DFT results

Zr₃TaSi₈ (space group #21) by DFT (r2SCAN) => density 5.892 g/cm³, mean distance to the nearest neighbour 2.609 Å, lattice constant a 8.586 Å, lattice constant b 8.856 Å, lattice constant c 5.036 Å, mean distance from the Zr site to its 10 nearest neighbours 2.811 Å
rhombohedral AgBiSe2 (space group R-3m) by DFT (PBEsol) => density 8.299 g/cm³, mean distance to the nearest neighbour 2.842 Å, lattice constant a 4.133 Å, lattice constant c 19.27 Å, mean distance from the Bi site to its 6 nearest neighbours 2.949 Å; vs experimental value: a = 4.165, c = 19.793 Å (diffraction); AgBiSe2 (room-temperature phase, hexagonal, P-3m1): density = 7.94 g/cm³ (298 K, X-ray)
mercurous oxide (space group #224) by DFT (PBEsol) => density 10.14 g/cm³, mean distance to the nearest neighbour 2.230 Å, lattice constant a 5.150 Å, mean distance from the Hg site to its 2 nearest neighbours 2.230 Å
VMo2N3 (space group P-6m2) by DFT (PBEsol) => density 8.424 g/cm³, mean distance to the nearest neighbour 2.111 Å, lattice constant a 2.799 Å, lattice constant c 16.56 Å, mean distance from the V site to its 6 nearest neighbours 2.065 Å
YAlS₃ (space group #155) by DFT (PBEsol) => density 3.384 g/cm³, mean distance to the nearest neighbour 2.489 Å, lattice constant a 6.464 Å, lattice constant c 17.25 Å, mean distance from the S site to its first shell of neighbours 2.513 Å
ordered Sc₀.₇₅Al₀.₂₅N (space group #47) by DFT (PBEsol) => density 4.302 g/cm³, mean distance to the nearest neighbour 2.156 Å, lattice constant a 3.089 Å, lattice constant b 4.417 Å, lattice constant c 6.165 Å, mean distance from the Al site to its 6 nearest neighbours 2.148 Å
ordered Ta₀.₅Nb₀.₅P (space group #187) by DFT (PBEsol) => density 8.864 g/cm³, mean distance to the nearest neighbour 2.519 Å, lattice constant a 3.356 Å, lattice constant c 6.448 Å, mean distance from the P site to its 6 nearest neighbours 2.521 Å
HfZrTi₂O₈ (space group #119) by DFT (PBEsol) => density 5.638 g/cm³, mean distance to the nearest neighbour 1.846 Å, lattice constant a 6.771 Å, lattice constant c 6.340 Å, mean distance from the Ti site to its 4 nearest neighbours 1.795 Å